Simulation summary

DFT-r2SCAN gives the (210) surface of B2 ScAl (space group Pm-3m) a surface energy γ of 1.56 J m⁻². PBEsol+DMFT at 600 K gives monoclinic Ba2FeLiN3Zn (space group Cc) a spectral weight on magnetic ions normalised to the total at the poorer edge of the DMFT energy gap, assigned 0 if there is no gap or a broad band sets it of 31 %. DFT-r2SCAN predicts that Mn7Co (space group Im-3m) has a total magnetic moment per atom of 0.71 μ_B/atom. diffusion Monte Carlo on cohesion (with LDA's fixed nodes) gives K3NS2O6·H2O (space group P-1) a diffusion Monte Carlo cohesive energy of 3.99 eV per atom. DFT-r2SCAN predicts that L21 Co2SiV has a total magnetic moment per atom of 0.75 μ_B/atom. DFT-HSE06 predicts that monoclinic LaSiTe3 (space group P2_1/c) has a computed Eg^dir of 2.22 eV. DFT-r2SCAN predicts that triclinic CaHO4P (010) (space group P1) (remark: may be polar) has a surface energy γ of 0.57 J m⁻². DFT-HSE06 predicts that Ca3Tc2O7 (space group Cmc21) has a highest magnetic moment on any atom of 1.64 μB, a saturation magnetization of 0.00 T and an energetic preference for ferromagnetism over the lowest-lying alternative ordering of -155 meV per magnetic atom. evGW0 from r2SCAN predicts that half-Heusler RhSnTa has an evGW0 direct band gap of 1.86 eV. Experiment gives SnS (Pnma) a cohesive energy of 682 kJ/mol, or 3.53 eV per atom (heats of formation). AFQMC on cohesion (with the RPA's size correction) gives α-SnS (space group Pnma) an auxiliary-field QMC cohesive energy E_coh of 3.768 eV per atom and a correlation fraction of the cohesive energy (E_coh^corr/E_coh) of 54 %. LAK predicts that trigonal Be2P2Sr (space group P-3m1) has a ρ of 3.15 g cm⁻³ and a ΔE vs. competing phases of 32 meV/atom. DFT-r2SCAN gives the (110) surface of AgAsSe (space group Pbcn) a surface energy γ of 0.27 J m⁻². r2SCAN+rVV10 gives monoclinic NaPS4Sr (space group P2_1/m) a ρ of 2.66 g cm⁻³, a ΔE vs. competing phases of 11 meV/atom and a crystal binding energy relative to isolated atoms of 3.99 eV per atom. DFT-r2SCAN predicts that Ti3Tc2Sn (space group P-3m1) has a mean atomic volume of 16.0 Å³/atom. DFT-r2SCAN gives Heusler MgNi2In (space group Fm-3m) a total magnetic moment per atom of 0.00 μ_B/atom. r2SCAN+U predicts that triclinic Fe15O16 (space group P-1) has a B0 of 156 GPa. DFT-r2SCAN predicts that Hf2ZrN4 (space group I-42d) has a heat of formation of -1.77 eV per atom. DFT-r2SCAN gives orthorhombic Ag2F4Li (131) (space group Fddd) a surface energy γ of 0.32 J m⁻². r2SCAN+rVV10 gives hexagonal AsTe3V3 (space group P6_3/m) (non-spin-polarized) a mean atomic volume of 21.5 Å³/atom. DFT-HSE06 gives rhombohedral Cl6Li3Tl (space group R3) a computed Eg^dir of 3.58 eV and a computed Eg (with SOC) of 3.50 eV. DFT-r2SCAN gives CGaTa2 MAX phase (space group P6_3/mmc) a modulus of rigidity (G) of 122 GPa and an elastic modulus of 307 GPa. DFT-r2SCAN predicts that orthorhombic SbScTe3 (space group Pnma) has a heat of formation of -0.77 eV per atom. DFT-r2SCAN gives tetragonal GaNiTa4 (space group P4/mcc) a total magnetic moment per atom of 0.00 μ_B/atom. When As2Se3 (C2/m) is measured, the volume is 23.13 Å³/atom (diffraction). r2SCAN+rVV10 gives monoclinic As2Se3 (space group C2/m) a mean atomic volume of 24.2 Å³/atom.